First-principles data

When InBiS2 (space group No. 13) is calculated with PET-MAD-S 1.6 (machine-learned potential) (remark: without LO-TO splitting), the top optical phonon is 319 cm⁻¹. When AgCuCdSiS4 (space group No. 82) is calculated with r²SCAN0 (remark: doubtful: the cell isn't fully relaxed), the volume is 20.6 Å³ per atom. We ran LDA on titanium trisulphide (TiS3) (space group No. 63) and found that its energy of formation is -1.31 eV per atom. We ran PBEsol on InVF6 (space group No. 225) and found that its energy of formation is -2.61 eV per atom. When ZrICl (space group No. 2) is calculated with HSE06+D3, the energy relative to the C2/m order is 11.69 meV/atom. When Tl2RbAsF6 (space group No. 225) (constrained to the Cs2RbAsF6 lattice) is calculated with HSE06, the calculated band gap is 3.63 eV. When AgCNS (space group No. 15) (biaxial ε_∥ = -0.5%, (100) plane) is calculated with r²SCAN, the hole mass (harmonic mean over directions) is 1.354 m_e, the energy relative to the unstrained cell is 0.086 meV/atom and the mean in-plane stress, positive in tension is -0.080 GPa. When CaLa2Zn6 (space group No. 191) (under uniaxial strain of +1.5% in the [0001] direction, other dimensions fixed) is calculated with r²SCAN, the mean distance to the nearest neighbour is 2.799 Å, the shortest distance from Ca to its first shell of neighbours is 3.216 Å and the longest distance from Ca to its first shell of neighbours is 3.216 Å. We ran HSE06+D3 on rhombohedral diantimony tritelluride (+1.2% shear, axes [11-20] and [1-100]) and found that its calculated smallest direct gap is 0.361 eV, its energy relative to the unstrained cell is 0.431 meV/atom and its shear stress is 0.357 GPa. When tellurite (tellurium(IV) oxide) (2 GPa) is calculated with HSE06+D3, the calculated band gap is 3.30 eV. In the lab, TeO2 (Pbca) at ambient pressure shows an optical gap of 3.7 eV (optical absorption). We ran r²SCAN on Ba6SSe3Te2 (space group No. 12) (remark: doubtful) and found that its mean electron mass is 0.41 electron masses. We ran HSEsol on La2BiTe (space group Cmme) and found that its calculated band gap is 0.00 eV. We ran PBEsol on Ge2SnTe4 (space group No. 12) (biaxial ε_∥ = -0.8%, (001) plane) and found that its volume is 28.7 Å³ per atom. We ran r²SCAN on CoNiCu4Al4 (space group No. 8) and found that its lattice constant a is 11.58 Å, its lattice constant b is 4.009 Å, its lattice constant c is 6.668 Å, its density is 6.154 g/cm³, its mean distance to the nearest neighbour is 2.401 Å and its β of the conventional cell is 123.3 °. We ran HSE12s on silver(I) dicyanamide (AgC2N3) (space group No. 62) and found that its calculated band gap is 4.94 eV. We ran r²SCAN on K2NiPbO4 (space group No. 10) (ferromagnetic) and found that its calculated band gap is 1.07 eV.